DFT results

tetragonal Ca2NSbSr (P4/mmm) by r2SCAN shifted to the HSE06 gap → n(0) 2.83, high-frequency relative permittivity 8.03, refractive index at 589 nm 3.17, Δn (long-wavelength limit) 0.109, 589 nm birefringence 0.043, direct optical absorption onset E_onset at 1 μm⁻¹ 1.04 eV
tetragonal Al3PdY4 (P4/mmm) by DFT-r2SCAN → bandwidth of hyperbolic dispersion 0.00 eV, absorptive part ε2 of the interband dielectric function averaged from 800 to 2500 nm 31
melilite-type Eu2MgO7Si2 by DFT-r2SCAN → local magnetic moment on Eu 6.78 μ_B
hexagonal AsNiY (P-6m2) by DFT-r2SCAN → average QTAIM atomic volume of Y 15.1 Å^3, average QTAIM atomic volume of Ni 16.7 Å^3, average QTAIM atomic volume of As 22.9 Å^3
rhombohedral CoFe5O24P6 (R3) by r2SCAN+U → C11 258 GPa, C12 137 GPa, C13 102 GPa, C33 215 GPa, C44 43.4 GPa, C14 0.8 GPa
orthorhombic Mg14MnO16Ti (Pmmm) by DFT-r2SCAN → average spin moment per Mn atom including induced moments 4.88 μ_B, average spin moment per Ti atom including induced moments 1.88 μ_B
beta-ClCs by r2SCAN+rVV10 → volume 41.5 Å³ per atom [experimental value: volume 43.24 Å³/atom (diffraction)]
orthorhombic Cu4Pd3Ti4 (Immm) by DFT-r2SCAN → total magnetic moment per atom 0.00 μB per atom
monoclinic CaF4Ni (C2/c) by r2SCAN+U → mean-field estimate of the ordering temperature 10 K, ΘCW 7.1 K, magnon bandwidth 5.2 meV, max. magnon speed 0.39 km/s
HfV(PO4)3 (R3c) by DFT-r2SCAN → calculated electronic band gap 1.65 eV
cubic Ag4BaCu3F12 (Im-3) by r2SCAN+U → Vzz(Ag) 4.92 ×10²¹ V/m², EFG asymmetry (Ag) 0.00, Vzz(Ba) 0.00 ×10²¹ V/m², Vzz(Cu) -12.7 ×10²¹ V/m², EFG asymmetry (Cu) 0.22, magnitude of the Cu quadrupole coupling constant 67.8 MHz
tetragonal HfNa2O6Re (I4/m) by DFT-r2SCAN → total magnetic moment per atom 0.03 μB per atom
monoclinic AsLaO3 (P21/m) by DFT-r2SCAN → C11 198 GPa, C12 64.1 GPa, C13 74.4 GPa, C22 183 GPa, C23 62.3 GPa, C33 191 GPa
monoclinic Pd3Sb2Y (C2/m) by DFT-r2SCAN → D(EF) 0.35 per eV per atom
monoclinic Cl6Na2Ta (P21/c) by r2SCAN+rVV10 → per-atom electron population of the occupied Ta(5d) states 3.4, per-atom electron population of the occupied Cl(3p) states 5.5, band center ε_3p − E_VBM of occupied Cl states -4.51 eV
LiTl2CdBr5 (Cmc21) by r2SCAN+rVV10 → shortest Li–Br distance 2.44 Å, shortest Cd–Br distance 2.72 Å, shortest Tl–Br distance 3.18 Å
tetragonal Al16Co3Hf4 (P4/mmm) by DFT-r2SCAN → reflectance at 450 nm 51 %, reflectance at 550 nm 53 %, reflectance at 633 nm 56 %, reflectance at 650 nm 57 %
tetragonal MnNbNi2 (P4/mmm) by DFT-r2SCAN → volume 12.6 Å³ per atom
triclinic C9H19O5P (P-1) by r2SCAN+rVV10 → electron effective mass m* 1.00 mₑ
tetragonal Nb6PdV (I4/mmm) by DFT-r2SCAN → elastic shear modulus 48.1 GPa, tensile modulus 132 GPa, Poisson's ratio ν 0.37, crystal density 8.65 g/cm³, bulk modulus −V(∂P/∂V) 172 GPa, universal elastic anisotropy index 0.08
pyrite-type O2Pb (Pa-3) by DFT-r2SCAN → Vzz(Pb) 22.0 ×10²¹ V/m², EFG asymmetry (Pb) 0.00, Vzz(O) -12.4 ×10²¹ V/m², EFG asymmetry (O) 0.00, magnitude of the O quadrupole coupling constant 7.67 MHz, frequency of the uppermost O NQR line 2.30 MHz
tetragonal CaGe2IrMn (I-4m2) by DFT-r2SCAN → shortest Ir–Ge distance 2.49 Å, shortest Mn–Ge distance 2.49 Å, shortest Ca–Ge distance 3.14 Å
tetragonal BaKO4Ta (I4mm) by DFT-r2SCAN → electron density-of-states effective mass 1.5 mₑ, NC (300 K) 4.7e+19 cm⁻³, energy of the next conduction band above the lowest one 1.64 eV, mh 2.4 mₑ, valence band DOS mass 4.2 mₑ, valence band effective density of states Nv at room temperature 2.1e+20 cm⁻³
orthorhombic Ca2Pt5Si3 (Ibam) by DFT-r2SCAN → ħω_p (intraband, unscreened) 2.80 eV, smallest principal value of unscreened ħω_p 2.62 eV, lowest plasmon energy 15.65 eV, plasmonic quality factor −ε1/ε2 at 633 nm 0.28, opaque-surface solar absorptance α_sol 41 %, T_lum (film thickness 10 nm) 32 %